Calculations on Ag2Cu4AsPS8 [Pm] with DFT (PBEsol) yield a me* of 0.14 m₀.
Calculations on MgLu₃C [Pm3̄m] with hybrid DFT (HSE06) (remark: doubtful: it includes the strain energy of another functional's geometry) yield a heat of formation of -0.30 eV atom⁻¹.
Calculations on SiC [P42/mnm] (+1.6% biaxial strain in the (001) plane, other dimensions held) with WC yield an E_strain of 7.417 meV per atom and an average of the two in-plane principal stresses (tension taken as positive) of 7.520 GPa.
With WC, we obtain for ZrS [P4/nmm] a mean density of states in a window of roughly ±0.2 eV centred on EF of 0.666 states/eV per atom.
Calculations on MnPd₂In [Fm3̄m] (at a pressure of 10 GPa) with DFT (PBEsol) (remark: without LO-TO splitting) yield an ω_max(Γ) of 215 cm⁻¹.
With WC, we obtain for MgHfN2 [I41/amd] (+3.6% uniaxial strain along [100], other dimensions held) a computed min. direct gap of 0.663 eV.
Calculations on In₂AlBAs₄ [Amm2] with DFT (PBEsol) yield a Debye temperature (elastic) of 303.7 K.
Calculations on CaAg₂Se₂ [P3̄m1] with DFT (PBEsol) yield a heat of formation of -0.83 eV atom⁻¹.
Calculations on AsP₃ [R3] with r2SCAN+D4 yield a one-third of the trace of the high-frequency dielectric tensor of 14.93 and a direction-averaged n(0) of 3.864.
With hybrid DFT (HSE06), we obtain for lanthanum orthoarsenate (LaAsO₄) [I4₁/amd] a computed VBM–CBM gap of 6.00 eV.
With DFT-LDA, we obtain for Y2TeSeH2 [P-6m2] a harmonic mean of the directional hole effective masses of 0.169 m₀.
With DFT-LDA, we obtain for Ba2Au [Fm-3m] a mean density of states in a window of roughly ±0.2 eV centred on EF of 1.110 states/eV per atom and a mean Fermi velocity ⟨vF⟩ of 4.183 10⁵ m/s.
Calculations on PtSiP₂ [P4̄m2] with DFT (PBEsol) (remark: without LO-TO splitting) yield an ω_max(Γ) of 507 cm⁻¹.
Calculations on CaPtAs₂O₈ [C2/m] with DFT (r2SCAN) yield a heat of formation of -1.54 eV atom⁻¹.
Calculations on Mg3IrNi2In3 [P-62m] with r2SCAN+rVV10 yield a volume of 16.8 Å³ per atom.
Calculations on Cu3Au-type Pt₃Sn with SCAN yield a volume of 15.8 Å³ per atom. In the lab, it shows a volume of 16.00 Å³/atom (diffraction).
Calculations on BaRaTe₆ [P4̄] with PET-MAD-S 1.6 (machine-learned potential) yield a heat of formation of -1.05 eV atom⁻¹.
With SevenNet-l3i5 (machine-learned potential), we obtain for Cd₂Al₂SiGeN₆ [P1] a heat of formation of -0.68 eV atom⁻¹.
With DFT (PBEsol), we obtain for ZrGe₅N₈ [R3̄m] a volume of 10.7 Å³ per atom.
With r2SCAN+D3(BJ), we obtain for HfSH₂ [R3̄m] a heat of formation of -0.99 eV atom⁻¹.
Calculations on ZrSnPtS₄Se₂ [Cm] with SCAN yield a computed VBM–CBM gap of 0.77 eV.
With hybrid DFT (HSE06), we obtain for Cs₂RbGaF₆ [R3̄] a computed min. direct gap of 8.554 eV.
Calculations on BaWS₄ [I4₁/a] with DFT (PBEsol) (remark: without LO-TO splitting) yield an ω_max(Γ) of 479 cm⁻¹.
With PET-OMAD-S+D3(BJ) (machine-learned potential), we obtain for H₃F₂ [P1] (at a pressure of 4.5 GPa) a volume of 7.8 Å³ per atom.
Calculations on SrPbCl₄ [P4/mmm] with hybrid DFT (HSE06) yield a computed min. direct gap of 5.008 eV.
Calculations on corundum-type gallium sesquioxide (+4.5% [11̄00] uniaxial strain) with LDA (VWN) yield a computed VBM–CBM gap of 2.51 eV. Measurements on unstrained Ga2O3 (α, corundum, R-3c) find a band gap of 5.1 eV.
With HSEsol, we obtain for Nb₆WZn [I4/mmm] a computed VBM–CBM gap of 0.00 eV.
With ωB97X, we obtain for yttrium oxyselenide (Y₂O₂Se) [P3̄m1] (-3% [112̄0] uniaxial strain) a computed VBM–CBM gap of 7.65 eV.
Calculations on MgIn₂ [Cmmm] with r2SCAN+D3(BJ) yield a volume of 23.2 Å³ per atom.
With MACE-MPA-0 (machine-learned potential), we obtain for TiTaMnPt [F4̄3m] a heat of formation of -0.42 eV atom⁻¹.
With DFT (r2SCAN), we obtain for Ca₂Mg₂SeS₃ [Amm2] a me* of 0.58 m₀.
With hybrid DFT (HSE06), we obtain for Sn₂Pb₃Se₂Te₃ [R3m] (uniaxially strained by -2.4% along [11̄00], zero transverse strain) a computed min. direct gap of 0.523 eV.